tetragonal TiNbSn₂As₂ [P4mm, No. 99]
functional: PBEsol
cell volume per atom: 19.4 Å³ per atom

α-Ti
functional: GFN1-xTB (tight binding)
cell volume per atom: 18.3 Å³ per atom
expt.: volume 17.66 Å³/atom (diffraction)

cubic ScB₁₂ [Fm-3m, No. 225]
functional: r2SCAN
cell volume per atom: 7.8 Å³ per atom
expt.: volume 7.80 Å³/atom (diffraction)

tetragonal FeCo₈ [I4/mmm, No. 139]
functional: PET-OMat-S (machine-learned potential)
cell volume per atom: 11.0 Å³ per atom

hexagonal YCo [P6₃/mmc, No. 194]
functional: PET-OMat-S (machine-learned potential)
cell volume per atom: 20.6 Å³ per atom

orthorhombic S [Cmcm, No. 63]
functional: HSE06+D3
cell volume per atom: 25.8 Å³ per atom
expt.: S (Fddd): volume 26.15 Å³/atom (293 K, diffraction)

tetragonal PbCd₄S₅ [I4/mmm, No. 139]
functional: N12
cell volume per atom: 21.1 Å³ per atom

monoclinic IrSi [P2₁/c, No. 14], +2.4% biaxial strain in the (001) plane
functional: PET-OMat-S (machine-learned potential)
cell volume per atom: 14.4 Å³ per atom
expt.: unstrained IrSi (Pnma): volume 13.99 Å³/atom (diffraction)